Task: estimate the r2SCAN result for In3Al2AsSb4 (R3m) (at 1 GPa).
Answer: lattice constant a 4.438 Å, lattice constant c 54.26 Å, density 5.169 g/cm³, mean distance to the nearest neighbour 2.656 Å, shortest distance from Al to its first shell of neighbours 2.447 Å and longest distance from Al to its first shell of neighbours 2.693 Å

Q: What does BLYP give for the copper silver aluminum oxide CuAgAl2O4 (I-4)?
A: The volume is 13 Å³/atom.

Q: What does AM05 give for the strontium platinum cobalt silicide Sr2PtCoSi2 (P-4m2) (remark: doubtful: it includes the strain energy of another functional's geometry)?
A: The formation energy is -0.6 eV/atom.

Q: What does revTPSS give for the barium iron carbide BaFe2C2 (I4/mmm) (+3% (001) biaxial strain)?
A: The density of states within about 0.2 eV of the Fermi level is 0.503 states/eV per atom.

Q: What does PBEsol give for Cd2Mg4S5O (Cm)?
A: The electron effective mass is 0.21 m_e.

Q: What does SevenNet-0 (machine-learned potential) give for intermetallic MnIn (P6/mmm) (under uniaxial strain of +1% in the [11-20] direction)?
A: The energy relative to the unstrained cell is 0.536 meV/atom and the uniaxial stress, positive in tension is 0.868 GPa.

Q: What does r2SCAN give for Na2AcLaSe4 (P2/m)?
A: The lowest optical phonon at the zone centre (negative if imaginary) is 47.48 cm⁻¹, the mean electronic relative permittivity is 5.130 and the long-wavelength refractive index (mean over directions) is 2.265.

Q: What does HSE06 give for KRb3Cl4F4 (Amm2)?
A: The calculated band gap is 4.6 eV.

Q: What does PET-OMAD-S (machine-learned potential) give for Zr5VC2N4 (P-6m2)?
A: The lowest optical phonon at the zone centre (negative if imaginary) is 69.42 cm⁻¹.

Q: What does r2SCAN give for LuCuOS (Cmme) (remark: without LO-TO splitting)?
A: The highest zone-center phonon is 574 cm-1.

Task: estimate the LDA result for LaPdGe2Si (I4mm).
Answer: density of states within about 0.2 eV of the Fermi level 0.259 states/eV per atom

Task: estimate the PET-OMAD-S+D3(BJ) (machine-learned potential) result for MgTiO3 perovskite (Pnma).
Answer: volume 10 Å³/atom
Measurements on MgTiO3 (R-3) find a volume of 10.25 Å³/atom (diffraction).

Q: What does HSE12 give for IrRhPt10 (C2/m) (+4.5% biaxial strain in the (001) plane)?
A: The density of states within about 0.4 eV of the Fermi level is 0.922 states/eV per atom and the mean in-plane stress, positive in tension is 4.040 GPa.

Q: What does vdW-DF2 give for intermetallic Mo2WRu3Ni6 (C2/m) (-1.2% (001) biaxial strain)?
A: The density of states within about 0.4 eV of the Fermi level is 1.005 states/eV per atom, the energy relative to the unstrained cell is 5.488 meV/atom and the mean in-plane stress, positive in tension is -5.179 GPa.

Q: What does HISS give for Ba2LaNbO6 (C2/m)?
A: The calculated band gap is 5.4 eV.

Task: estimate the LDA result for CdPb3Sn2Se4Te2 (C2) (remark: doubtful: it includes the strain energy of another functional's geometry).
Answer: energy of mixing from Pb2SnSe2Te and Cd2SnSe2Te in the Immm structure 14.22 meV/atom

Q: What does MS2 give for SnZr3STe7 (P3m1)?
A: The density of states within about 0.4 eV of the Fermi level is 0.296 states/eV per atom.

Q: What does PET-OMAD-S (machine-learned potential) give for intermetallic Hf2VMo2 (R-3m) (under uniaxial strain of +2.4% in the [11-20] direction)?
A: The lowest optical phonon at the zone centre (negative if imaginary) is 121.4 cm⁻¹.

Task: estimate the r2SCAN result for K2LiScI5Br (Cm).
Answer: density 3.807 g/cm³, mean distance to the nearest neighbour 2.946 Å, lattice constant a 10.91 Å, lattice constant b 12.00 Å, lattice constant c 7.813 Å and β of the conventional cell 133.9 °

Task: estimate the HSE06 result for beta-Mg2Si (-1.5% (110) biaxial strain).
Answer: lowest optical phonon at the zone centre (negative if imaginary) 266.3 cm⁻¹

Q: What does PET-OMAD-S (machine-learned potential) give for LiCaBN2 (I-4m2) (remark: without LO-TO splitting)?
A: The highest zone-center phonon is 1662 cm-1.

Task: estimate the rev-vdW-DF2 result for 3R-TaSe2 (R3m) (at 2 GPa).
Answer: volume 21 Å³/atom
In the lab, TaSe2 (P63/mmc) at ambient pressure shows a volume of 21.58 Å³/atom (diffraction).

Task: estimate the vdW-DF2 result for KTaN2 (I-42d).
Answer: volume 19 Å³/atom

Q: What does r2SCAN give for K3GeSe3 (C2/m) (-2.4% (010) biaxial strain)?
A: The energy relative to the unstrained cell is 5.410 meV/atom and the mean in-plane stress, positive in tension is -1.188 GPa.